Ag2HgSnSTe3 in Cm by r2SCANh (remark: doubtful) => calculated E<sub>g</sub>^dir 0.519 eV
Cd1 Se1 Te3 Zn3 in Amm2, +0.5% biaxial strain in the (010) plane by HSE06 => calculated E<sub>g</sub>^dir 1.754 eV
GaAlAsSb in P3m1 by GGA-PBEsol => shear modulus (VRH average) 32.73 GPa, E<sub>VRH</sub> 82.96 GPa, C<sub>11</sub> 106.1 GPa, C<sub>12</sub> 40.56 GPa, C<sub>13</sub> 28.57 GPa, C<sub>33</sub> 128.0 GPa
orthorhombic silver aluminium oxide, +1.5% uniaxial strain along [001] by r²SCAN (remark: without LO-TO splitting) => maximum zone-center phonon frequency (no LO-TO splitting) 864 cm-1; vs experimental value: unstrained AgAlO2 (3-layer polytype, R-3m): highest zone-centre phonon = 711 cm⁻¹ (powder, Raman)
Al5 Ir4 Mo1 in P4/mmm by HSEsol => calculated band gap E<sub>g</sub> 0.00 eV
Se1 Te3 Zr4 in C2 by GGA-PBEsol => cell volume per atom 22.5 Å3/atom
NaIBr6 in R-3 by GGA-PBEsol => shear modulus (VRH average) 5.13 GPa, E<sub>VRH</sub> 13.55 GPa, C<sub>11</sub> 21.14 GPa, C<sub>12</sub> 8.26 GPa, C<sub>13</sub> 8.09 GPa
Ca1 Pd1 Zn6 in P4/mmm by HSE06 => mean density of states in a window of roughly ±0.2 eV centred on E<sub>F</sub> 0.374 states/eV per atom, shear modulus (VRH average) 6.86 GPa, E<sub>VRH</sub> 19.81 GPa, C<sub>11</sub> 63.99 GPa, C<sub>12</sub> 54.71 GPa, C<sub>13</sub> 58.10 GPa
Ag1 Al4 Cu1 Si2 Sr2 in C2 by PET-OMat-S (machine-learned potential) => transverse sound velocity v<sub>t</sub> of the polycrystalline aggregate 3.132 km/s, Debye temperature Θ<sub>D</sub> from the average sound velocity 379.1 K
Be4 Cd1 Se6 Zn1 in P1 by HISS => m<sub>e</sub>* 0.36 mₑ
Sr2BiI in R-3m by HSE06 (remark: doubtful: it includes the strain energy of another functional's geometry) => formation energy per atom -1.42 eV per atom
8H-carborundum, at 2.5 GPa by r²SCAN => a-axis length 3.067 Å, unit-cell parameter c 20.06 Å, theoretical density 3.259 g cm⁻³, nearest-neighbor distance averaged over all atoms 1.878 Å, shortest Si nearest-neighbour distance 1.877 Å, distance from silicon to the furthest atom in its first coordination sphere 1.886 Å; vs experimental value: SiC (8H, P63mc) at ambient pressure: a = 3.078, c = 20.108 Å; SiC (phase not stated) at ambient pressure: density = 3.2 g/cm³ (fiber)